Calculated properties

Compound & Space group & System & Method & Computed E$_g$ (direct) [eV] & experiment \\
\hline
Zn$_4$Se$_2$TeS & I$\bar{4}$2m, no. 121 & - & LDA & 1.128 & - \\
dilithium metasilicate(110) slab & Cmc2$_1$, no. 36 & 13.7 Å film & r2SCAN+D4 & 5.328 & - \\
orthorhombic ZnSiN2 & Pna21 & (010) surface, 9.5 Å film & HSE06@PBE & 4.024 & - \\
B$_2$CSe & R3m, no. 160 & - & r2SCAN+rVV10 & 3.293 & - \\
ordered Cd$_{0.5}$Zn$_{0.5}$F$_2$(010) slab & Cmmm, no. 65 & 14.0 Å film & RPBE & 2.880 & - \\
Bi3SbTe6 & Cm & - & HSE06 & 0.425 & - \\
rutile hafnium(IV) oxide(001) slab & - & 14.6 Å film & HSE06@PBE & 5.205 & bulk HfO2 (monoclinic, P21/c): smallest direct gap = 5.61 eV (powder, 300 K, diffuse reflectance) \\
silicon(IV) oxide(100) slab & I4$_1$/amd, no. 141 & 7.0 Å film & r2SCAN & 5.478 & bulk SiO2 (P42/mnm): optical gap = 8.75 eV (single crystal, 290 K, optical absorption threshold) \\